Calculated properties

| crystal | space group | system | experimental value | functional | computed energy band gap [eV] |
|---|---|---|---|---|---|
| Zn$_{3}$LaP$_{3}$ | P6$_{3}$/mmc, #194 | - | band gap 0.4 eV (hexagonal ScAl3C3-type, powder, UV-Vis diffuse reflectance) | GW (G0W0 from r2SCAN) | 0.53 |
| Sn2TaO2F5 | P-1 | - | - | r2SCAN+rVV10 | 2.77 |
| elpasolite LuNaCs$_{2}$Cl$_{6}$ | - | start: HSE06 | - | GW (G0W0 from HSE06) | 8.77 |
| rhombohedral SrHf(BO₃)₂ | R3̄, #148 | - | - | DFT-HSE06 | 7.09 |
| ordered Ga$_{1.5}$Al$_{0.5}$O$_{3}$ | Cm, #8 | - | Ga1.5Al0.5O3 (alloy, monoclinic beta, C2/m): band gap 5.15 eV (film, XPS energy loss onset) | r2SCANh | 4.47 |
| LaBiS3 | Cmcm | - | - | HSE06+D3 | 1.68 |
| CeIr2B2C | I4/mmm | - | - | DFT-PBE | 0.00 |
| Po$_{2}$S | R3m, #160 | - | - | r2SCAN+rVV10 | 0.94 |
| Cs2Ba(O2)2 | Fddd | - | - | DFT-HSE06 | 3.20 |
| InBiTe$_{3}$ | P3m1, #156 | - | - | DD-RSH-CAM with spin-orbit coupling | 0.75 |
| AuCs$_{2}$F$_{5}$ | P4/mmm, #123 | - | - | DFT-HSE06 | 2.26 |
| CuCo$_{3}$Ti$_{4}$ | Im-3m, #229 | - | - | DFT-r2SCAN | 0.00 |
| B3AsO6 | Pnn2 | - | - | DFT-HSE06 | 5.79 |
| HfGeTe | P4/nmm | - | - | r2SCAN+rVV10 | 0.00 |
| KAs4O6Br | P6/mmm | - | - | DFT-HSE06 | 4.31 |
| SrLi$_{2}$Sb$_{2}$ | P4/nmm, #129 | - | - | DFT-HSE06 | 0.00 |